Q: What does HSE06 give for SrZnTi2O6(110) surface in #15 (top layer O, then Sr, from the bulk band edges)?
A: The CBM depth below vacuum is 2.00 eV.

Q: What does r²SCAN with HSE06 band edges give for phosphorus substituting for carbon in rhombohedral boron carbide in #166 (3a site at (0, 0, 0))?
A: The ZPL (h⁺ capture at q = 0) is 1.54 eV, the relaxation energy for hole capture in charge state 0 is 0.22 eV, the average phonon energy for hole capture in charge state 0 is 62 meV, the classical barrier for nonradiative hole capture in charge state 0 is 1.93 eV, the emission peak energy for radiative hole capture in charge state 0 is 1.32 eV and the FWHM at room temperature of the luminescence from hole capture by a centre of charge 0 is 0.30 eV.

Q: What does r²SCAN give for a self-trapped hole in SrSnO3 in Cmcm?
A: The E_ST is 0.78 eV, the trap level above the valence band edge is 1.86 eV, the lattice distortion energy is 1.08 eV and the barrier height for site-to-site hopping is 0.19 eV.

Task: estimate the r²SCAN result for the (102) surface of Nb3O5 in Cc (ending in Nb3O5 over Nb3O5).
Answer: avg. surface energy γ_s 1.43 J/m² and mean direction-averaged surface stress (tensile positive) -2.0 N/m

Q: What does HSE06 give for F on O's site in α-quartz GeO2 in P3121?
A: The trap level E_t − E_v (+/−) is 4.24 eV and the trap depth E_c − E_t (+/−) is 1.22 eV.

Q: What does r²SCAN give for Sr2Ca2P2O(103) surface in #139 (top layer half a layer of Sr2Ca, then P, from the bulk band edges)?
A: The ionization potential is 1.99 eV.

Task: estimate the r²SCAN+rVV10 result for Ba2PdAl in #160.
Answer: formation energy from the elements -0.44 eV/atom

Task: estimate the r²SCAN with HSE06 band edges result for F on O's site in Au2(Se2O5)(SeO3)2 in C2/c (site 8f at 0.13 0.05 0.75) (remark: further charges may be stable).
Answer: no. of unpaired e⁻ (charge +1) 0.00 and no. of unpaired e⁻ (charge 0) 1

Q: What does r²SCAN give for ZnBeSe2(001) surface in #115 (top layer half a layer of Be, then Se, from the bulk band edges)?
A: The CBM depth below vacuum is 2.67 eV.

Q: What does r²SCAN give for MgTiIrAl(100) surface in #216 (top layer half a layer of TiAl, then MgIr, from the bulk band edges)?
A: The ionization potential is 3.89 eV.

Q: What does r²SCAN give for a neutral Se vacancy in CuSe in Cmcm (site 8f at 0 0.49 0.57, Se-rich)?
A: The ΔE_f is 1.66 eV.

Task: estimate the r²SCAN result for Ba on Hf's site next to La on Hf's site in monoclinic HfO2 in P21/c (remark: the host may rearrange around Ba_Hf–La_Hf(0); the host may rearrange around Ba_Hf(0)).
Answer: E_bind for Ba_{Hf}^0 + La_{Hf}^0 ⇌ (Ba_{Hf}–La_{Hf})^0 (> 0 is attractive) 0.40 eV

Task: estimate the r²SCAN+rVV10 with HSE06 band edges result for an arsenic self-interstitial in K3AlAs2 in #2 (remark: further charges may be stable).
Answer: no. of unpaired e⁻ (charge 0) 1 and no. of unpaired e⁻ (charge -1) 0.00

Q: What does r²SCAN give for W2CoB2(001) surface in #71 (top layer W, then W)?
A: The electron work function is 4.79 eV.

Q: What does r²SCAN give for CaRh3B2(11-20) surface in #191 (top layer half a layer of Rh, then CaRhB2)?
A: The electron work function is 3.90 eV.

Task: estimate the r²SCAN with HSE06 band edges result for interstitial Ti in zinc-blende CdS in F-43m (remark: further charges may be stable).
Answer: trap level E_t − E_v (4+/3+) 0.56 eV and trap depth E_c − E_t (4+/3+) 1.55 eV

Task: estimate the HSE06 result for ZnB9N(10-11) surface in #166 (top layer 3 B, then B, from the bulk band edges).
Answer: CBM depth below vacuum 3.49 eV

Q: What does HSE06 give for the (11-1) surface of Ba2SrMoO6 in C2/m (ending in O over SrMoO2, from the bulk band edges)?
A: The CBM depth below vacuum is 2.61 eV.

Q: What does r²SCAN+rVV10 give for La4C2Br5 in #71?
A: The formation energy from the elements is -1.70 eV/atom.

Q: What does r²SCAN with HSE06 band edges give for W on Y's site in orthorhombic Y2W3O12 in Pbcn (remark: further charges may be stable)?
A: The no. of unpaired e⁻ (charge +3) is 0.00, the no. of unpaired e⁻ (charge +2) is 1, the no. of unpaired e⁻ (charge +1) is 2 and the no. of unpaired e⁻ (charge 0) is 3.

Q: What does r²SCAN+rVV10 with HSE06 band edges give for antisite sulfur on the bismuth sublattice in tetradymite (Bi2Te2S) (in the growth regime where the defect forms most readily) (remark: further charges may be stable)?
A: The formation energy in the 0 charge state with the Fermi level at the valence band maximum is 1.65 eV and the formation energy in the -1 charge state with the Fermi level at the valence band maximum is 2.06 eV.

Q: What does r²SCAN with HSE06 band edges give for a hydrogen interstitial defect in Cu2HgSiSe2S2 in #42 (in the growth regime where the defect forms most readily)?
A: The formation energy in the +1 charge state with the Fermi level at the valence band maximum is 0.70 eV and the formation energy in the -1 charge state with the Fermi level at the valence band maximum is 2.87 eV.

Q: What does r²SCAN with HSE06 band edges give for O on P's site in MoFe2P12 in Pbcn (site 8d at 0.09 0.44 0.36, in the growth that favours it most)?
A: The midgap formation energy is 2.01 eV.

Q: What does r²SCAN give for interstitial cobalt diffusion in zincblende boron arsenide (charge state 0, unpaired electrons: 1) (remark: this method missed its lab check)?
A: The E_m (3D) is 1.44 eV.

Q: What does r²SCAN+U give for the (10-11) surface of Sr3ScCrO6 in R-3c (ending in half a plane of Cr over O, from the bulk band edges)?
A: The CBM depth below vacuum is 0.58 eV.

Q: What does HSE06 give for the (210) surface of SrCu2S2 in Pnma (ending in Cu over Cu and Sr, from the bulk band edges)?
A: The CBM depth below vacuum is 2.56 eV.

Q: What does HSE06 give for beryllium substituting for aluminum complexed with an aluminum vacancy in aluminum arsenide (remark: Be_Al–v_Al can rearrange into a lower defect)?
A: The trap level E_t − E_v (2−/3−) is 1.32 eV, the trap depth E_c − E_t (2−/3−) is 0.77 eV, the trap level E_t − E_v (3−/4−) is 2.06 eV and the trap depth E_c − E_t (3−/4−) is 0.03 eV.

Task: estimate the r²SCAN result for the (111) surface of LaOs2B2 in Fddd (ending in La over B).
Answer: vertical relaxation of surface lanthanum (negative towards the centre of the slab) -0.03 Å

Task: estimate the HSE06 result for fluorine substituting for oxygen in zinc antimonite in #135 (Wyckoff position 8h (0.14, 0.4, 0)).
Answer: trap level E_t − E_v (+/0) 3.32 eV, trap depth E_c − E_t (+/0) 0.30 eV, trap level E_t − E_v (0/−) 3.48 eV and trap depth E_c − E_t (0/−) 0.15 eV

Q: What does r²SCAN+U give for delafossite silver ferrite in #166?
A: The cell volume per atom is 12.5 Å³/atom.
Experimentally, it has a volume of 12.39 Å³/atom (diffraction).

Q: What does r²SCAN+rVV10 give for Y2SiAt2 in #166?
A: The electron affinity of the monolayer is 4.24 eV, the vertical distance between the top and bottom atoms of a layer is 7.30 Å, the single-layer strain on separation from the parent crystal is 0.0 %, the bulk layer spacing d is 10.80 Å and the shortest interlayer contact is 4.27 Å.

Task: estimate the r²SCAN+rVV10 with HSE06 band edges result for a sulfur vacancy in thallium bismuth sulfide in #166 (in the growth regime where the defect forms most readily) (remark: further charges may be stable).
Answer: midgap formation energy 0.89 eV